Simulation summary

- Pd2Ga [Pnma]: r2SCAN elastic constant (C11) 193 GPa, elastic constant (C12) 148 GPa, elastic constant (C13) 116 GPa, elastic constant (C22) 238 GPa, elastic constant (C23) 153 GPa, elastic constant (C33) 253 GPa
- magnesite (MgCO3) [R-3c]: r2SCAN elastic constant (C11) 269 GPa, elastic constant (C12) 76.4 GPa, elastic constant (C13) 60.8 GPa, elastic constant (C33) 160 GPa, elastic constant (C44) 59.2 GPa, elastic constant (C14) 20.6 GPa [measured: C11 = 260.3 GPa (Brillouin spectroscopy), C12 = 75.6 GPa (ultrasonic), C13 = 61 GPa (Brillouin scattering), C33 = 156 GPa (magnesite, 298 K), C44 = 54.8 GPa (magnesite, 298 K)]
- SrNi2In5 [Immm, no. 71]: r2SCAN elastic constant (C11) 112 GPa, elastic constant (C12) 45.9 GPa, elastic constant (C13) 31.0 GPa, elastic constant (C22) 121 GPa, elastic constant (C23) 57.2 GPa, elastic constant (C33) 99.1 GPa
- Au6Zn8In [R-3, no. 148]: r2SCAN elastic constant (C11) 140 GPa, elastic constant (C12) 86.4 GPa, elastic constant (C13) 83.6 GPa, elastic constant (C33) 162 GPa, elastic constant (C44) 16.5 GPa, elastic constant (C14) 0.2 GPa
- BiMgGaS4 [Imma, no. 74]: r2SCAN elastic constant (C44) 35.8 GPa, elastic constant (C55) 32.6 GPa, elastic constant (C66) 26.1 GPa
- MnNiRuSi [F-43m]: r2SCAN elastic constant (C11) 302 GPa, elastic constant (C12) 178 GPa, elastic constant (C44) 118 GPa
- PdSc6S4 [Cmcm, no. 63]: r2SCAN elastic constant (C44) 45.2 GPa, elastic constant (C55) 52.9 GPa, elastic constant (C66) 76.9 GPa
- La3AsTe2 [C2/m, no. 12]: r2SCAN+rVV10 elastic constant (C44) 52.2 GPa, elastic constant (C55) 52.5 GPa, elastic constant (C66) 36.6 GPa, elastic constant (C15) -23.6 GPa, elastic constant (C25) 23.9 GPa, elastic constant (C35) 0.1 GPa
- La2PtSn3 [Cm, no. 8]: r2SCAN elastic constant (C11) 112 GPa, elastic constant (C12) 58.5 GPa, elastic constant (C13) 40.1 GPa, elastic constant (C22) 128 GPa, elastic constant (C23) 56.6 GPa, elastic constant (C33) 117 GPa
- Mg2HfZn6 [Immm, no. 71]: r2SCAN (remark: elastically unstable) elastic constant (C11) 119 GPa, elastic constant (C12) 54.6 GPa, elastic constant (C13) 47.6 GPa, elastic constant (C22) 162 GPa, elastic constant (C23) 42.3 GPa, elastic constant (C33) 159 GPa
- ScPd2In4 [P4/mmm, no. 123]: r2SCAN elastic constant (C11) 157 GPa, elastic constant (C12) 46.1 GPa, elastic constant (C13) 79.5 GPa, elastic constant (C33) 122 GPa, elastic constant (C44) 62.5 GPa, elastic constant (C66) 23.5 GPa
- Sc2Zn3Ga3 [Pmmm, no. 47]: r2SCAN elastic constant (C11) 158 GPa, elastic constant (C12) 48.0 GPa, elastic constant (C13) 61.1 GPa, elastic constant (C22) 157 GPa, elastic constant (C23) 54.3 GPa, elastic constant (C33) 158 GPa
- BaCaLa2Se4 [P2/m, no. 10]: r2SCAN+rVV10 elastic constant (C46) 21.3 GPa
- CuNb(PO4)2 [P21/m, no. 11]: r2SCAN elastic constant (C11) 96.4 GPa, elastic constant (C12) -6.0 GPa, elastic constant (C13) 36.1 GPa, elastic constant (C22) 120 GPa, elastic constant (C23) -6.3 GPa, elastic constant (C33) 92.8 GPa
- CoMn2V3(PO4)6 [P1]: r2SCAN+U elastic constant (C24) -4.1 GPa, elastic constant (C25) 4.2 GPa, elastic constant (C26) -12.7 GPa, elastic constant (C34) -6.3 GPa, elastic constant (C35) -11.2 GPa, elastic constant (C36) 2.0 GPa
- CF4 (perfluoromethane) [C2/c, no. 15]: r2SCAN+rVV10 elastic constant (C46) -1.5 GPa
- BaSi(AsO4)2 [C2/m, no. 12]: r2SCAN elastic constant (C46) -8.2 GPa
- C22H26CdN4O6 [C2, no. 5]: r2SCAN+rVV10 elastic constant (C46) 1.3 GPa
- ScPd2Zn [I4/mmm, no. 139]: r2SCAN elastic constant (C11) 177 GPa, elastic constant (C12) 122 GPa, elastic constant (C13) 119 GPa, elastic constant (C33) 183 GPa, elastic constant (C44) 70.6 GPa, elastic constant (C66) 89.2 GPa
- NiSn2F6 [P-3]: r2SCAN+U+rVV10 elastic constant (C15) -0.1 GPa
- Ag2Cr2RhS6 [C2/m, no. 12]: r2SCAN elastic constant (C44) 3.0 GPa, elastic constant (C55) 3.9 GPa, elastic constant (C66) 31.3 GPa, elastic constant (C15) 3.3 GPa, elastic constant (C25) 3.6 GPa, elastic constant (C35) 14.7 GPa
- TiTa2Pd [P4mm]: r2SCAN elastic constant (C11) 235 GPa, elastic constant (C12) 184 GPa, elastic constant (C13) 145 GPa, elastic constant (C33) 241 GPa, elastic constant (C44) 75.8 GPa, elastic constant (C66) 72.5 GPa
- AlVF6 [R-3, no. 148]: r2SCAN+U elastic constant (C11) 89.9 GPa, elastic constant (C12) -28.8 GPa, elastic constant (C13) 32.9 GPa, elastic constant (C33) 137 GPa, elastic constant (C44) 73.4 GPa, elastic constant (C14) -33.5 GPa
- Ca2CuFeO3Se [P4/nmm, no. 129]: r2SCAN elastic constant (C11) 178 GPa, elastic constant (C12) 88.9 GPa, elastic constant (C13) 65.4 GPa, elastic constant (C33) 145 GPa, elastic constant (C44) 49.3 GPa, elastic constant (C66) 67.4 GPa